PBEsol run on TiVGeSi3 (space group C2) finished: volume per atom = 13.5 Å^3/atom
SevenNet-l3i5 (machine-learned potential) run on Mg2HgN2 (space group C2/m) finished: volume per atom = 15.4 Å^3/atom
BEEF-vdW run on PdTe5 (space group P2/m) finished: volume per atom = 30.4 Å^3/atom
optB88-vdW run on HfSb2 (space group P4/nmm) finished: volume per atom = 24.7 Å^3/atom [experiment: HfSb2 (Pnnm): volume = 24.00 Å³/atom (diffraction)]